When the layered hexagonal polymorph of AlN (kept unbuckled) containing 8.33% beryllium in its cation sublattice and 8.33% oxygen in its anion sublattice (unstressed, disorder represented by a single Al44Be4N44O4 quasirandom cell) is calculated with PBEsol (remark: not checked against measurements), the a is 3.273 Å and the lattice constant c is 4.140 Å.

When Rh (Fm-3m) (held under 8 GPa hydrostatic compression) is calculated with r²SCAN, the lattice constant a is 3.767 Å. In the lab, Rh (fcc, Fm-3m) at ambient pressure shows a = 3.804 Å.

We ran r²SCAN+rVV10 on polar o-Hf0.5Zr0.5O2 co-doped on the cation sublattice with La (12.5%) and Ta (12.5%) (unstressed, disorder represented by a single Hf12Zr12La4Ta4O64 quasirandom cell) (remark: not checked against measurements; the polar phase is strongly distorted) and found that its a is 5.363 Å, its b lattice parameter is 5.106 Å and its lattice constant c is 5.160 Å.

We ran r²SCAN+rVV10 on the (10-10) 180° domain wall in wurtzite Al0.574Zn0.213Ti0.213N (inversion domain boundary of zigzag IDB* type, one randomly generated alloy arrangement with 216 sites) and found that its unit-cell edge a of a single domain is 3.179 Å and its c-axis lattice constant of the single-domain state is 5.039 Å.

We ran r²SCAN+rVV10 on polar orthorhombic HfO2 (space group 29) with a cation-site Ti fraction of 12.5% (unstressed, disorder represented by a single Hf28Ti4O64 quasirandom cell) (remark: not checked against measurements) and found that its a is 5.212 Å, its b lattice parameter is 4.978 Å and its lattice constant c is 5.017 Å.

We ran PBEsol on Ge-substituted Zn0.67Mg0.33O in the zinc blende structure, 2.08% of cation sites, charge-balanced by empty cation sites (2.08% of cation sites) (unstressed, disorder represented by a single Zn30Mg16GeO48 quasirandom cell) (remark: not checked against measurements) and found that its a is 4.556 Å.

When GaN (wurtzite) (relaxed lattice, no epitaxial constraint) is calculated with r²SCAN+rVV10, the a is 3.177 Å and the lattice constant c is 5.174 Å.

When w-AlN:Lu with Lu at 16.7% of cation sites ((0001)-oriented film at -2% biaxial strain, single Al40Lu8N48 special quasirandom structure) is calculated with r²SCAN (remark: not checked against measurements), the a is 3.147 Å and the lattice constant c is 5.137 Å.

We ran r²SCAN on wurtzite AlN with Li on 2.08% of the cation sites and Si on 4.17% of the cation sites (stress-free, one quasi-random Al45Si2LiN48 cell) (remark: not checked against measurements) and found that its a is 3.103 Å and its lattice constant c is 4.971 Å.

We ran r²SCAN+rVV10 on wurtzite AlN with Zn on 8.33% of the cation sites and Ti on 8.33% of the cation sites ((0001) film at -2% biaxial strain, one quasi-random Al40Zn4Ti4N48 cell) (remark: not checked against measurements) and found that its a is 3.075 Å and its lattice constant c is 5.055 Å.

When cubic rocksalt (B1) AlN with 33.3% erbium substitution on the cation sublattice (unstressed, disorder represented by a single Al32Er16N48 quasirandom cell) is calculated with LDA (remark: not checked against measurements), the a is 4.353 Å.

When rutile-phase TiO2 containing 4 F in place of O and 1 vacant Ti site per 16 formula units (lowest-energy arrangement identified, zero stress, space group P1, ideal rutile cell setting with a ≤ b) is calculated with LDA (remark: not checked against measurements), the lattice constant a is 4.564 Å, the b-axis lattice constant is 4.565 Å, the lattice parameter c is 2.915 Å, the volume per f.u. is 30.37 Å3 and the largest deviation of α, β or γ from 90° is 0.3 degrees.

When wurtzite ZnO with Be on 50% of the cation sites (stress-free, one quasi-random Zn24Be24O48 cell) is calculated with r²SCAN+rVV10 (remark: not checked against measurements), the a is 2.959 Å and the lattice constant c is 4.779 Å.

We ran PBEsol on Co (P63/mmc) (held under 8 GPa hydrostatic compression) and found that its lattice constant a is 2.433 Å and its lattice parameter c is 3.929 Å.

When wurtzite AlN in which Mg replaces 12.5% of the cations and 4.17% of the N sites are left vacant for charge compensation (unstressed, disorder represented by a single Al42Mg6N46 quasirandom cell) is calculated with LDA (remark: not checked against measurements), the a is 3.131 Å and the lattice constant c is 4.972 Å.

When LuOs2 (P63/mmc) is calculated with PBEsol, the lattice constant a is 5.2248 Å and the lattice parameter c is 8.6367 Å. When it is measured, a = 5.254, c = 8.661 Å (C14).

We ran r²SCAN on CaAg (Cmcm) and found that its lattice constant a is 4.091 Å, its b lattice parameter is 11.3064 Å and its lattice parameter c is 4.6327 Å. In the lab, it shows a = 4.08, b = 11.48, c = 4.65 Å (diffraction, on the paper's own axes).

We ran r²SCAN on wurtzite AlN with Mg on 12.5% of the cation sites and Zr on 12.5% of the cation sites, with the dopants filling adjacent basal planes in turn (stress-free, Al36Mg6Zr6N48 cell) (remark: not checked against measurements) and found that its a is 3.184 Å and its lattice constant c is 5.145 Å.

When C40 NbSi2 is calculated with r²SCAN, the lattice constant a is 4.795 Å and the lattice parameter c is 6.582 Å. Experimentally, NbSi2 (P6222) has a = 4.8, c = 6.6 Å (hexagonal).

We ran r²SCAN+rVV10 on wz-GaN:Ca,Si with 8.33% Ca and 8.33% Si as percentages of all cation sites ((0001)-oriented film at +2% biaxial strain, single Ga40Ca4Si4N48 special quasirandom structure) (remark: not checked against measurements) and found that its a is 3.265 Å and its lattice constant c is 5.147 Å.

When polar orthorhombic (Pca21) ZrO2 with Mg on 3.12% of the cation sites and compensating vacancies on 1.56% of the O sites ((001) film at +2% biaxial strain, one quasi-random Zr31MgO63 cell) is calculated with r²SCAN+rVV10 (remark: not checked against measurements), the a is 5.367 Å, the b lattice parameter is 5.160 Å and the lattice constant c is 5.037 Å.

We ran LDA on wz-AlN:Be,Ge with 4.17% Be and 4.17% Ge as percentages of all cation sites (unstressed, disorder represented by a single Al44Be2Ge2N48 quasirandom cell) (remark: not checked against measurements) and found that its a is 3.079 Å and its lattice constant c is 4.933 Å.

When WC-type TaN is calculated with RPBE, the lattice constant a is 2.9643 Å and the lattice parameter c is 2.9129 Å. In the lab, it shows a = 2.938, c = 2.883 Å (diffraction).

We ran r²SCAN on CsCl-type RuSi and found that its lattice constant a is 2.914 Å. As measured, it has a = 2.9 Å (α, CsCl type).

We ran PBEsol on polar orthorhombic HfO2 (space group 29) with a cation-site Ti fraction of 6.25% ((111)-oriented film at 0% biaxial strain, single Hf30Ti2O64 special quasirandom structure) (remark: not checked against measurements) and found that its a is 5.221 Å, its b lattice parameter is 4.996 Å and its lattice constant c is 5.025 Å.

When layered hexagonal (held flat) ZnO with Li on 8.33% of the cation sites and In on 8.33% of the cation sites (stress-free, one quasi-random Zn40Li4In4O48 cell) is calculated with PBEsol (remark: not checked against measurements), the a is 3.435 Å and the lattice constant c is 4.503 Å.

We ran r²SCAN+rVV10 on Y-doped layered hexagonal GaN (8.33% of cation sites, layers held flat) (in-plane cell vectors of the wurtzite phase's (0001) plane scaled by -3% biaxial strain, one special quasi-random Ga44Y4N48 cell) (remark: not checked against measurements) and found that its a is 3.135 Å and its lattice constant c is 5.837 Å.

We ran r²SCAN+rVV10 on wz-AlN:Zn,Si with 8.33% Zn and 8.33% Si as percentages of all cation sites ((0001)-oriented film at +2% biaxial strain, single Al40Zn4Si4N48 special quasirandom structure) (remark: not checked against measurements) and found that its a is 3.163 Å and its lattice constant c is 4.929 Å.

When vacancy-compensated layered hexagonal GaN (buckling fixed at zero, 18.8 cation% Be, 6.25% of N sites vacant) (unstressed, disorder represented by a single Ga39Be9N45 quasirandom cell) is calculated with LDA (remark: not checked against measurements), the a is 3.252 Å and the lattice constant c is 4.501 Å.

We ran r²SCAN on YOsB4 (Pbam) (axes c < a < b) and found that its lattice constant a is 5.957 Å, its b lattice parameter is 11.528 Å and its lattice parameter c is 3.565 Å.

We ran PBEsol on polar Pca2₁ ZrO2 containing Al on 6.25% of cation sites together with compensating O-site vacancies on 1.56% of O sites ((001)-oriented film at 0% biaxial strain, single Zr30Al2O63 special quasirandom structure) (remark: not checked against measurements) and found that its a is 5.241 Å, its b lattice parameter is 5.033 Å and its lattice constant c is 5.058 Å.

When Li/Sc co-substituted ZnO in the layered hexagonal phase, kept flat, with cation-site fractions of 25% and 25%, respectively (unstressed, disorder represented by a single Zn24Li12Sc12O48 quasirandom cell) is calculated with LDA (remark: not checked against measurements), the a is 3.444 Å and the lattice constant c is 4.304 Å.